DFT results

PBE run on cubic cesium lead fluoride, uniaxially strained by -1% along [111] finished: E(ε) − E(0) = 0.288 meV atom⁻¹, σ (uniaxial, tension positive) = -0.315 GPa
PBE+U run on Gd6Al23B (space group I4/mmm) finished: net magnetic moment μ = 0.00 μ_B/atom
LDA run on indium(III) telluride, two-dimensional (2D) nanosheet finished: density of states N(E) averaged over approximately EF ± 0.2 eV = 0.401 states/eV per atom
PBEsol run on silica (space group Cc) finished: static relative permittivity = 3.9 [experiment: SiO2 (phase not stated): static permittivity = 3.9]
r2SCAN run on Zr2InC MAX phase finished: lattice constant a = 3.364 Å, lattice parameter c = 15.04 Å, crystallographic density Dx = 6.970 g/cm3, mean nearest-neighbor separation = 2.523 Å, shortest In–X distance (X in the first shell) = 3.184 Å, maximum first-shell In–neighbour separation r_max = 3.364 Å [experiment: a = 3.349 Å (powder, X-ray diffraction), density = 7.1 g/cm³ (theoretical density from lattice parameters)]
PBEsol run on ordered RbIn0.5Al0.5Se2 (space group I-42m) finished: average electron effective mass = 0.24 mₑ
PBEsol run on ordered Hf0.5Ti0.5Si0.5Ge0.5 (space group Pm) finished: ΔEf = -0.76 eV atom⁻¹
GW (G₀W₀@PBE) run on Na2YTe2F (space group Cmmm) finished: calculated Eg = 1.91 eV